Within r²SCAN+D4, Bi2 Sb2 Te3 [R-3m, rhombohedral] is found to have a mean atomic volume of 33.9 A^3/atom.
Within HSE06, Ac1 O4 V1 [I4_1/a, tetragonal] is found to have a theoretical smallest direct gap of 4.92 eV.
Cu1 Te2 Y1 [P3m1, trigonal] was studied in r2SCAN, where its net magnetization equals 0.00 μB/atom.
Ca12N [P-3m1] was studied in phonons alone in r²SCAN, at 300 K, where its mean free path of conduction electrons at room temperature with the r2SCAN meta-GGA equals 12.9 nm.
In1 Tl2 [Immm, orthorhombic] was studied in r²SCAN, intrinsic part, bands filled at 300 K, where its collinear spin Hall conductivity from r2SCAN with spins parallel to the spin current equals 151 ħ/e S/cm and its spin Hall conductivity σSH from the r2SCAN meta-GGA equals -513 ħ/e S/cm.
Within r2SCAN, the (111) surface of LaBiS [P4/nmm] is found to have a surface formation energy of 0.46 J/m².
Within r2SCAN, trirutile V2WO6 is found to have a mean atomic volume of 10.5 A^3/atom. Measurements on V2WO6 (P42/mnm) find a volume of 10.54 Å³/atom (diffraction).
Within Boltzmann transport at a constant relaxation time (r²SCAN's bands fitted to HSE06's, with spin-orbit coupling), KAg3Sn4Ge3Si3As12 [R3] (temperature: 300, bands: hse06, doping: 19) is found to have a thermoelectric power from the band structure alone for 10¹⁹ electrons/cm³ at room temperature of -161 μV K⁻¹, a conductivity effective mass m*c for 10¹⁹ cm⁻³ n-type doping at room temperature of 0.32 m₀, a Fermi surface complexity factor at an electron concentration of 10¹⁹ cm⁻³ and 300 K of 1.0, an n-type PF_max (300 K, τ = 10 fs) of 2.3 μW/(cm K²), a doping-optimised n-type power factor along the most favourable axis at room temperature for a 10 fs scattering time of 3.2 μW/(cm K²) and a best-to-worst-axis S²σ ratio at room temperature, at the electron concentration that maximises the best-axis S²σ of 1.8.